| crystal | symmetry | case | functional | remark | result | experiment |
|---|---|---|---|---|---|---|
| BiNa6Sb | No. 187 | -1% uniaxial strain along [0001] | DFT-LDA | - | volume 27.9 Å³/atom | - |
| HZO (HfZrO4) | No. 115 | +3% uniaxial strain along [110] | MS2 | - | calculated band gap 4.32 eV | - |
| Co3Fe13 | No. 123 | -3% biaxial strain in the (001) plane | GGA-PBE | - | magnetic moment 2.34 μB/atom | - |
| In2GaN3 | Pm | - | GGA-PBEsol | - | shortest distance from Ga to its first shell of neighbours 1.957 Å; longest distance from Ga to its first shell of neighbours 2.010 Å | - |
| SiO2 | Pna21 | - | optB88-vdW | - | calculated smallest direct gap 5.987 eV | SiO2 (P42/mnm): optical gap = 8.75 eV (single crystal, 290 K, optical absorption threshold) |
| AlBiO3 | No. 148 | - | PBEsol+D3(BJ) | - | calculated smallest direct gap 3.219 eV | - |
| KGdO2 | R-3m | - | r²SCAN | - | magnetic moment 1.75 μB/atom | - |
| titanium orthosilicate (TiSiO4) | No. 65 | - | GGA-PBE | - | hole mass (harmonic mean over directions) 1.765 m_e | - |
| GeO3Zr | No. 38 | on the lattice of GeSnO3 | r²SCAN | - | electron effective mass 0.53 m_e | - |
| Al12MoTi2W | No. 139 | - | EAM (force field) | doubtful: it relaxed to a cell whose proportions differ from the given one's by over 8% | elastic constant C44 30.41 GPa | - |
| hcp cadmium | No. 194 | - | GGA-PBE | - | density of states within about 0.2 eV of the Fermi level 0.263 states/eV per atom; mean Fermi velocity 12.84 10⁵ m/s | - |
| N2TaV | No. 25 | - | PET-MAD-S 1.6 (machine-learned potential) | without LO-TO splitting | highest zone-center phonon 667 cm-1 | - |
| zinc tin nitride (ZnSnN2) | No. 160 | - | GGA-PBEsol | without LO-TO splitting | highest zone-center phonon 623 cm-1 | - |
| Ga3Al3P5As | P3m1 | -0.5% biaxial strain in the (0001) plane | PET-OMat-S+D3(BJ) (machine-learned potential) | - | volume 20.5 Å³/atom | - |
| SbNbO4 | Pnna | - | MACE-MPA-0+D3(BJ) (machine-learned potential) | - | formation energy -2.26 eV/atom | - |
| HfZrSnSe6 | - | sheet | HSEsol | - | electron affinity 5.61 eV | - |